Calculated properties

With AM05, we obtain for Sn-site Bi (Bi(Sn)) (site 1 of 3) in CdSn₅Te₆ (space group #12) (1 in 15) (remark: doubtful: it includes the strain energy of another functional's geometry) a substitutional energy of 0.33 eV.
Calculations on Pb substituting for Al (site 2 of 3) in TiCu6Al6 (space group C2/m) (1 in 12) with mBEEF yield a near-Fermi-level density of states (DOS, window half-width ≈ 0.4 eV) of 0.300 states/eV per atom.
With PBEsol, we obtain for a neutral Mo vacancy (V(Mo)) (site 1 of 6) in TiNbMo₁₄ (space group #65) (32-atom cell, from the pure elements) a formation energy E_f of 3.80 eV.
Calculations on Se-site P (P(Se)) (site 5 of 5) in Hf₂TiSSe₅ (space group #8) (1 in 15) with HSE06+D3(BJ) (remark: doubtful: it includes the strain energy of another functional's geometry) yield a substitutional energy of 2.13 eV.
Calculations on MoGeO₂ (space group #166) with r²SCAN yield a near-Fermi-level density of states (DOS, window half-width ≈ 0.2 eV) of 0.327 states/eV per atom and an average Fermi velocity of 6.541 10⁵ m/s.
Calculations on Rh3BSn (space group I4/mcm) with PBEsol yield an elastic tensor component C33 of 347.2 GPa, an elastic tensor component C44 of 50.33 GPa, a polycrystalline Poisson's ratio ν (Hill average) of 0.364, a longitudinal acoustic velocity (polycrystalline average) of 5.441 km s⁻¹, a transverse wave speed cT in a polycrystalline solid of 2.514 km s⁻¹ and a Debye temperature from elastic constants of 352.2 K.
Calculations on Zr₁₂C₆AsP₂Se₃ (space group #189) with BEEF-vdW (remark: doubtful: it includes the strain energy of another functional's geometry) yield an E_form of -1.15 eV/atom.
With HSE06, we obtain for the Cs₂RbFeF₆(110) surface (space group #225) (13.0 Å film) an average distance from each atom to its closest neighbor of 2.231 Å, a geometric slab thickness excluding atomic radii of 12.03 Å and a closest atom–atom distance of 1.891 Å.
Calculations on the CrRh₃(112̄0) surface (space group #187) (8.0 Å film) with HSE06 yield a vacuum work function of 4.28 eV.
With LDA, we obtain for ZrSn₂Se₆ (space group #162) a near-Fermi-level density of states (DOS, window half-width ≈ 0.2 eV) of 0.224 states/eV per atom.
With SOGGA, we obtain for a neutral Ir vacancy (V(Ir)) (next to 9 Ir and 3 Zn) in Ir₃Zn (space group #187) (36-atom cell) a near-Fermi-level density of states (DOS, window half-width ≈ 0.4 eV) of 1.008 states/eV per atom.
Calculations on In₆AsSb₅ (space group #2) with PBEsol yield a near-Fermi-level density of states (DOS, window half-width ≈ 0.4 eV) of 0.552 states/eV per atom.
Calculations on the Hf₈C₂N₃(110) surface (space group #12) (11.0 Å film) with HSE06 yield a theoretical bandgap of 0.00 eV.
In experiments on bulk Ag2CdSiS4 (Pmn21), the band gap is 2.56 eV (powder, diffuse reflectance). Calculations on the (100) surface of Ag2CdSiS4 (space group I-42m) (11.0 Å film) with HSE06 yield a theoretical bandgap of 2.01 eV.
Calculations on the (110) surface of TiSnS4 (space group Imma) (5.0 Å film) with WC yield an IP of 6.05 eV.
With HSE06, we obtain for the Ni₂Ge₃O₈(100) surface (space group #12) (9.4 Å film) an IP of 6.56 eV.
Calculations on Mg-site Sn (Sn(Mg)) in MgYCu (space group #12) (1 in 12) with r²SCAN yield a substitutional energy of -1.10 eV.
When undoped ZnS (β, F-43m) is measured, the band gap is 3.6 eV (0 K). With HSE06, we obtain for Zn-site Ge (Ge(Zn)) (site 2 of 8) in ZnS (space group #156) (4.17% Ge) a theoretical widest band gap in the vicinity of the Fermi level of 2.084 eV and a theoretical highest occupied to lowest unoccupied eigenvalue gap of 2.084 eV.
With vdW-DF-cx, we obtain for a neutral Si vacancy (site 2 of 7) in Sn4GeSi7 (space group Cm) (36-atom cell) a near-Fermi-level density of states (DOS, window half-width ≈ 0.4 eV) of 0.175 states/eV per atom.
With r²SCAN, we obtain for a neutral Zr vacancy (13-fold site) in Zr4RuPd (space group P4/mmm) (24-atom cell) a near-Fermi-level density of states (DOS, window half-width ≈ 0.4 eV) of 0.956 states/eV per atom.
With rSCAN, we obtain for B-site Ge (Ge(B)) in AlBN₂ (space group #156) (1 in 9) (remark: doubtful: it includes the strain energy of another functional's geometry) a substitutional energy of 2.86 eV.
With HSE06, we obtain for the Y₃C₂(112̄0) surface (space group #166) (5.4 Å film) (remark: doubtful: it includes the strain energy of another functional's geometry) a surface energy per unit area of 1.59 J/m2.
With PBEsol, we obtain for the MgFe₄Rh₅(110) surface (space group #123) (6.3 Å film) a vacuum work function of 4.83 eV.
Calculations on a neutral Se-on-Ti antisite (Se(Ti)) in a sheet of Zr₂TiSe₆ (36-atom cell) with HISS yield a theoretical widest band gap in the vicinity of the Fermi level of 1.485 eV and a theoretical highest occupied to lowest unoccupied eigenvalue gap of 1.485 eV.
Experimentally, FeGe (P6/mmm) has an ordered moment of 1.67 μB (hexagonal, for Fe, 4.2 K). Calculations on B35 FeGe with PBEsol yield a near-Fermi-level density of states (DOS, window half-width ≈ 0.4 eV) of 0.861 states/eV per atom, a spin polarization near the Fermi level of -55.13 % and a max. atomic spin moment ms of 1.328 Bohr magnetons.
With r²SCAN, we obtain for Ti₇Rh (space group #71) a theoretical bandgap of 0.00 eV.
Calculations on a sheet of VOF₃ with BEEF-vdW yield an electron affinity of 6.54 eV.
With HSE06+D3(BJ), we obtain for a sheet of Bi5SbS4Te5 (space group Cm) (2 layers) (remark: doubtful) an electron affinity of 4.63 eV.
With PET-OMAD-S (machine-learned potential), we obtain for TaW₆ (space group #139) an elastic tensor component C44 of 114.6 GPa, a polycrystalline Poisson's ratio ν (Hill average) of 0.324, a longitudinal acoustic velocity (polycrystalline average) of 4.696 km s⁻¹, a transverse wave speed cT in a polycrystalline solid of 2.396 km s⁻¹ and a Debye temperature from elastic constants of 317.6 K.
Calculations on Fe-site Zr (Zr(Fe)) in FeB (space group #63) (1 in 12) with PBEsol yield a near-Fermi-level density of states (DOS, window half-width ≈ 0.4 eV) of 0.731 states/eV per atom, a spin polarization near the Fermi level of -39.78 %, a total spin moment ms of the cell of 10.69 Bohr magnetons and a max. atomic spin moment ms of 1.237 Bohr magnetons.
Calculations on the LiTl₂TiCl₆(101̄0) surface (space group #164) (11.9 Å film) with MS-PBEl (remark: doubtful: it includes the strain energy of another functional's geometry) yield a surface energy per unit area of 0.03 J/m2.
With SevenNet-0+D3(BJ) (machine-learned potential), we obtain for SrMgBiI (space group #166) an elastic tensor component C44 of 6.88 GPa and a polycrystalline Poisson's ratio ν (Hill average) of 0.303.